Calculations on CoAs [P63/mmc] with r²SCAN yield an atomic volume of 13 Å³/atom. Measurements on CoAs (Cmcm) find a volume of 13.43 Å³/atom (diffraction). Calculations on the bismuth indium gallium oxide BiIn<sub>2</sub>GaO<sub>6</sub> [R3] with RPBE yield a calculated energy band gap of 2.1 eV. With r²SCAN, we obtain for intermetallic Ru<sub>2</sub>PtAg [P3m1] an atomic volume of 15 Å³/atom. With SevenNet-0 (machine-learned potential), we obtain for the vanadium iron carbide VFeC [P3m1] (external pressure of 4 GPa) an atomic volume of 10 Å³/atom. With GGA-PBEsol, we obtain for the hafnium zirconium oxide Hf<sub>3</sub>ZrO<sub>8</sub> [Pmm2] (+2.25% biaxial strain in (100), no Poisson relaxation) a mean nearest-neighbour (NN) spacing of 2.060 Å, a shortest center-to-vertex distance in the Zr coordination polyhedron of 2.063 Å and a longest Zr–X distance (X = first-shell neighbor) of 2.087 Å. Calculations on Ga3AlSb4 [R3m] (+1.12% shear strain between [0001] and [1-100]) with GGA-PBE yield an E(ε) − E(0) of 0.288 meV/atom and a shear stress of 0.281 GPa. Calculations on the hafnium molybdenum oxide HfMoO<sub>5</sub> [Pm] ([100] axis strained uniaxially by -1.5%) with GGA-PBE yield a longest O–X distance (X = first-shell neighbor) of 2.153 Å and an average lateral strain of 0.431 %. With GGA-PBE, we obtain for SnNi5Dy [P63/mmc, No. 194] an enthalpy of formation of -0.4 eV/atom. Calculations on the tin tungsten oxide SnWO<sub>5</sub> [Pmn2<sub>1</sub>] with PET-OMat-S (machine-learned potential) (remark: doubtful; without LO-TO splitting) yield a highest-frequency Γ mode without LO–TO splitting of 930 cm-1. Calculations on the strontium hafnium oxide Sr<sub>4</sub>Hf<sub>3</sub>O<sub>10</sub> [I4/mmm] with r²SCAN yield a calculated energy band gap of 4.3 eV. With revPBE, we obtain for the titanium niobium oxide TiNbO<sub>4</sub> [Cmmm] (remark: doubtful: it includes the strain energy of another functional's geometry) an enthalpy of formation of -2.6 eV/atom. With SevenNet-0 (machine-learned potential), we obtain for Hf2SiNb2N5 [Immm] an atomic volume of 11 Å³/atom. Calculations on the strontium hafnium titanium oxide Sr<sub>2</sub>HfTiO<sub>6</sub> [Pmm2] (+3% biaxial strain in (010), no Poisson relaxation) with GGA-PBEsol (remark: doubtful) yield a hole effective mass (harmonic mean over directions) of 1.453 m0. With PET-OMat-S (machine-learned potential), we obtain for Nb<sub>2</sub>AsP [Pc] ((001) plane strained biaxially by -2.25%) an atomic volume of 17 Å³/atom. With LDA, we obtain for MnCoS2 [R-3m] (+1% uniaxial strain along [0001]) a magnetic moment of 1.1 μB/atom. With PBE+D3(BJ), we obtain for the tin zinc oxide SnZnO<sub>2</sub> [P4mm] (remark: doubtful: the cell is unstable against strain in DFT) a C11 of 90.75 GPa, a C12 of 83.98 GPa, a C13 of 9.69 GPa, a C33 of 20.34 GPa and a C44 of -5.15 GPa.